First-principles data

ordered Ta0.5Nb0.5P [No. 44], +1% biaxial strain in the (100) plane by WC → cell volume per atom 15.8 Å3/atom
SrCrO4 [I41/amd], on the lattice of CaCrO4 by DFT-PBEsol (remark: without LO-TO splitting) → maximum zone-center phonon frequency (no LO-TO splitting) 991 cm^-1; vs observed: unstrained SrCrO4 (P21/c): highest zone-centre phonon 970 cm⁻¹ (single crystal, Raman spectroscopy)
MnCoAs [Pmm2] by DFT-PBEsol → density of states N(E) averaged over approximately EF ± 0.2 eV 0.637 states/eV per atom, electron spin polarization in an energy window around EF -48.22 %, maximum local spin moment 2.698 μB
MnNiSb [No. 216], on the lattice of MnPtSb by DFT-PBEsol (remark: without LO-TO splitting) → maximum zone-center phonon frequency (no LO-TO splitting) 171 cm^-1
MgPb3 [No. 221] by EAM (force field) → cell volume per atom 27.9 Å3/atom
Sc3InAl2N6 [No. 5], -3% uniaxial strain along [001], other dimensions held by rev-vdW-DF2 → electron effective mass 0.46 m₀
AlNbC2 [No. 186] by PET-OMAD-S (machine-learned potential) → wavenumber of the lowest-lying optical phonon at the Brillouin zone centre (negative if imaginary) 93.53 cm^-1
YGa3 [No. 221] by DFT-PBE → ρ 6.304 g/cm3, average nearest-neighbor distance ⟨dNN⟩ 3.028 Å, lattice constant a 4.282 Å, mean distance d_avg of the 12 nearest atoms from the Y site 3.028 Å
fluorite-type SrCl2 [No. 225], +2% biaxial strain in the (001) plane by DFT-PBEsol → cell volume per atom 28.3 Å3/atom; vs observed: unstrained SrCl2 (Fm-3m): volume 28.23 Å³/atom (diffraction)
ordered Ga0.25Al0.75N [No. 215], at 8 GPa by PBEsol+D3 → cell volume per atom 10.3 Å3/atom
ZrNbTi2O8 [C222], +2.4% biaxial strain in the (010) plane by DFT-r2SCAN → magnetization M 0.08 μB/atom
InScO3 [No. 194], on the lattice of InGaO3 by GW (G₀W₀@PBE) → calculated minimum direct band gap 4.083 eV